First-principles data

Task: estimate the HSE06 result for the lithium manganese nitride Li$_{7}$MnN$_{4}$ (space group P4$_{2}$/nmc, no. 137).
Answer: calculated bandgap energy 2.37 eV

Q: What does HSE06 give for the potassium lithium zinc hydride K$_{3}$LiZn$_{2}$H$_{8}$ (space group P$\bar{3}$m1, no. 164)?
A: The calculated bandgap energy is 5.13 eV.

Task: estimate the HSE06 result for the lithium copper protactinium sulfide Li$_{2}$CuPa$_{2}$S$_{6}$ (space group C2/m, no. 12).
Answer: calculated bandgap energy 1.30 eV

Task: estimate the r2SCAN result for the Ag-Zn-Al compound Ag$_{8}$ZnAl$_{4}$ (space group C2/m, no. 12).
Answer: calculated bandgap energy 0.00 eV

Task: estimate the GW (G₀W₀@r2SCAN) result for beta-zinc pyrovanadate (space group C2/m, no. 12).
Answer: calculated bandgap energy 3.80 eV

Q: What does HSE06 give for Ca$_{2}$P$_{2}$S$_{6}$ (space group C2/m, no. 12)?
A: The calculated bandgap energy is 3.64 eV.

Task: estimate the r2SCAN result for the La-Fe-Al compound La$_{5}$Fe$_{3}$Al$_{2}$ (space group I2$_{1}$3, no. 199).
Answer: calculated bandgap energy 0.00 eV

Q: What does HSE06 give for Bi$_{2}$AlS$_{4}$Cl (space group C2/m, no. 12)?
A: The calculated bandgap energy is 2.49 eV.

Task: estimate the HSE06 result for the yttrium gallium selenide Y$_{5}$GaSe$_{4}$ (space group I4/m, no. 87).
Answer: calculated bandgap energy 0.00 eV

Q: What does HSE06 give for coronene (C$_{24}$H$_{12}$)?
A: The calculated bandgap energy is 2.97 eV.
In experiments on C24H12 (P21/c), the optical gap is 2.8 eV (film, 100 nm, electron energy-loss spectroscopy).

Q: What does r2SCAN+rVV10 give for NaTl2USe4 (space group P2/m)?
A: The calculated bandgap energy is 0.51 eV.

Q: What does r2SCAN give for the Ca-Pd-Ag compound Ca$_{4}$Pd$_{3}$Ag (space group P4/mmm, no. 123)?
A: The calculated bandgap energy is 0.00 eV.